Within PET-OMat-S (machine-learned potential), BiLuAl2O6 (I-42m, No. 121) (at a pressure of 4 GPa) is found to have a cell volume per atom of 10.3 A^3/atom.
Within PET-OMAD-S (machine-learned potential), InAl3N4 (Cm) (-1% uniaxial strain along [001]) is found to have a cell volume per atom of 11.6 A^3/atom.
Si3C (P-3m1, No. 164) was studied in PET-MAD-S 1.6 (machine-learned potential), where its cell volume per atom equals 16.6 A^3/atom.
Within PBE+D3(BJ), W4Se5Te3 (Cm) (+1.6% biaxial strain in the (100) plane) is found to have a cell volume per atom of 22.0 A^3/atom.
Measurements on unstrained SiC (P3m1) find a volume of 10.34 Å³/atom (diffraction). Within Tersoff (force field), 19H-silicon carbide (ε_[0001] = +3%, uniaxial) is found to have a cell volume per atom of 10.3 A^3/atom.
HfZrTi2Si4 (Pm, No. 6) was studied in vdW-DF, where its cell volume per atom equals 16.8 A^3/atom.
Within PET-OMat-S (machine-learned potential), Ni3Cu3Si2 (R-3m, No. 166) is found to have a cell volume per atom of 11.3 A^3/atom.
rhombohedral BiAlO3 (R3c) (at 2.5 GPa, started as R3c) was studied in PET-OMAD-S (machine-learned potential), where its cell volume per atom equals 10.8 A^3/atom.
Measurements on Li2S (Fm-3m) find a volume of 15.62 Å³/atom (diffraction). Li2S (Fm-3m) was studied in PET-OMat-S (machine-learned potential), where its cell volume per atom equals 15.4 A^3/atom.
Within GGA-PBEsol, Sc4In4AlGaN10 (Pm, No. 6) is found to have a cell volume per atom of 11.3 A^3/atom.
Mn2NiCdSb2 (R3m, No. 160) (-1% (10-10) biaxial strain) was studied in MACE-MPA-0 (machine-learned potential), where its cell volume per atom equals 21.4 A^3/atom.
LaTiNO2 (Pmma, No. 51) (at a pressure of 5 GPa) was studied in GGA-PBE, where its cell volume per atom equals 12.2 A^3/atom.
Within SevenNet-0 (machine-learned potential), Fe4CoNi3 (I4/mmm, No. 139) (ε_[001] = +3%, uniaxial) is found to have a cell volume per atom of 11.4 A^3/atom.
Experiment gives SnS (Fm-3m) a volume of 24.39 Å³/atom (diffraction). Within GGA-PBE, NaCl-type tin monosulfide is found to have a cell volume per atom of 24.9 A^3/atom.
Within GFN1-xTB (tight binding), InGa2BN4 (P3m1, No. 156) (at a pressure of 4 GPa) is found to have a cell volume per atom of 11.6 A^3/atom.
Within GGA-PBE, Zn2InAl3O8 (Cm, No. 8) (-3% (010) biaxial strain) is found to have a cell volume per atom of 10.5 A^3/atom.
Within DFT-LDA, FeB-type titanium monosilicide (Pnma, No. 62) (at a pressure of 2.5 GPa) is found to have a cell volume per atom of 13.9 A^3/atom.
Within GGA-PBEsol, IrCu2 (P-3m1, No. 164) is found to have a cell volume per atom of 12.5 A^3/atom.
Within PBE+D3(BJ), ordered PtS0.5Se1.5 (P2_1/m, No. 11) (ε_[001] = -1.5%, uniaxial) is found to have a cell volume per atom of 19.2 A^3/atom.
Within GGA-PBE, NbMoN2 (P-3m1, No. 164) is found to have a cell volume per atom of 10.5 A^3/atom.
B3PSb2 (P3m1, No. 156) (+1% (0001) biaxial strain) was studied in GGA-PBEsol, where its cell volume per atom equals 16.0 A^3/atom.
PdNiIn2Sn4 (P-3m1) was studied in GGA-PBE, where its cell volume per atom equals 23.8 A^3/atom.
Within r2SCAN meta-GGA, InGa2N3 (C222_1, No. 20) is found to have a cell volume per atom of 12.7 A^3/atom.
When unstrained Cu2NiSn (Fm-3m) is measured, the volume is 13.26 Å³/atom (diffraction). Cu2NiSn (Pm, No. 6) (ε_[100] = -1%, uniaxial) was studied in MACE-MPA-0 (machine-learned potential), where its cell volume per atom equals 13.8 A^3/atom.